First-principles data

* LaMnNP [P4/nmm, #129], biaxially strained by +3% in the (001) plane: DFT-PBEsol density of states within about 0.2 eV of the Fermi level 0.523 states/eV per atom, spin polarisation near the Fermi level 8.49 %, largest spin moment on one atom 0.534 μB, magnetocrystalline anisotropy (positive for an easy axis) -0.002 meV/atom, magnetocrystalline anisotropy per volume (positive for an easy axis) -0.025 MJ/m³, orbital moment of the most magnetic element 0.000 μB
* ZnCd4S4Se [P1], -1% uniaxial strain along [010]: Stillinger-Weber (force field) energy relative to the unstrained cell 0.739 meV/atom, uniaxial stress, positive in tension -0.990 GPa
* YCoIn [C2/m, #12]: DFT-HSE06 (remark: doubtful: it relaxed to a cell whose proportions differ from the given one's by over 8%) bulk modulus 76 GPa
* FeCo2Pd [P3m1, #156]: rMS-RPBEl (remark: doubtful: it includes the strain energy of another functional's geometry) formation energy 0.1 eV/atom
* NiRuCu3 [Imm2], +1.12% shear strain between [010] and [100]: optB88-vdW density of states within about 0.2 eV of the Fermi level 0.895 states/eV per atom
* LaCoGa5 [P4/mmm, #123]: DFT-r2SCAN density 7.016 g/cm³, mean distance to the nearest neighbour 2.651 Å, lattice constant a 4.302 Å, lattice constant c 6.988 Å, mean distance from the La site to its 12 nearest neighbours 3.080 Å
* V2Pd [Cmcm, #63]: RPA@r²SCAN formation energy -0.2 eV/atom
* PdCu4In [F-43m, #216]: DFT-HSE06 calculated band gap 0.0 eV
* In7NAs3P3 [R3m]: DFT-HSE06 calculated band gap 0.0 eV
* BaCdAsF [P4/nmm, #129]: DFT-r2SCAN electron effective mass 0.25 m_e
* D019 MoIr3, +3% axial strain in the [1-100] direction: DFT-r2SCAN mean transverse strain -0.687 %
* YHCl2 [P63/mmc, #194], +0.5% axial strain in the [1-100] direction: GLLB-SC calculated band gap 7.0 eV
* Sr2MnWO6 [P21/c, #14]: DFT-HSE06 (remark: not the ground state) largest spin moment on one atom 4.403 μB [expt.: ordered moment = 4.54 μB (for Mn, 2.4 K, neutron powder diffraction)]
* Mg4Bi2N [I4/mmm, #139]: DFT-PBEsol formation energy -0.4 eV/atom
* Ca2SnS2Se2 [I4/mmm, #139]: WC density of states within about 0.2 eV of the Fermi level 0.423 states/eV per atom
* Co5Al4 [I4/mmm, #139], -4.5% biaxial strain in (001), no Poisson relaxation: DFT-PBEsol magnetic moment 0.2 μB/atom
* Sr2BiTaO6 [Fm-3m, #225], at the lattice parameters of Ba2BiTaO6: TPSS electron effective mass 0.55 m_e
* ScAu2Sn [R-3m, #166]: MACE-MPA-0 (machine-learned potential) bulk modulus 92 GPa
* Ba2La2O5 [P21/c, #14]: PBE0 (remark: doubtful: the step to a band edge, which was taken from another method's bands, may not hold here) calculated band gap 6.0 eV
* Si5C2Sn3 [Cm]: DFT-r2SCAN shortest distance from Si to its first shell of neighbours 1.810 Å, longest distance from Si to its first shell of neighbours 2.745 Å
* Pb4SnSe2Te3 [Imm2, #44], biaxially strained by +3% in the (010) plane: GFN1-xTB (tight binding) volume 29 Å³/atom
* MgCdCu2O4 [Cmmm, #65]: PBEsol+DMFT largest lasting moment of a d shell in the paramagnet 0.930 μB, largest instantaneous moment of a d shell 0.967 μB
* Co3Cu5 [P4/mmm, #123]: DFT-HSE06 magnetic moment 0.8 μB/atom
* LiCdBN2 [I-4m2, #119]: DFT-PBEsol elastic constant C13 70.93 GPa, elastic constant C33 150.6 GPa, elastic constant C44 9.76 GPa, Poisson's ratio (Hill average) 0.392, longitudinal speed of sound in a polycrystal 5.461 km/s, transverse speed of sound in a polycrystal 2.304 km/s
* CdZnSSe [P63mc]: DFT-r2SCAN volume 24 Å³/atom
* TiPt2S2Se4 [P-3m1, #164], biaxially strained by +1% in the (0001) plane: r²SCAN+D3(BJ) volume 21 Å³/atom
* LaFeO3 [Imma]: DFT-HSE06 (remark: doubtful) calculated band gap 1.8 eV
* Bi4SnTe4 [C2/m]: PET-OMAD-S (machine-learned potential) (remark: without LO-TO splitting) highest zone-center phonon 121 cm-1
* Ni9AlSn2 [I4/mmm, #139], I4/mmm-type order, 67% pairs of dissimilar atoms: DFT-r2SCAN magnetic moment 0.1 μB/atom
* Zn2CdTe3 [Cmc21]: DFT-r2SCAN volume 31 Å³/atom
* NbMoN2 [R-3m, #166], at p = 12 GPa: DFT-r2SCAN density of states within about 0.2 eV of the Fermi level 0.636 states/eV per atom, mean Fermi velocity 5.535 10⁵ m/s
* AlNb2Mo [Fm-3m, #225]: RPA@r²SCAN formation energy -0.1 eV/atom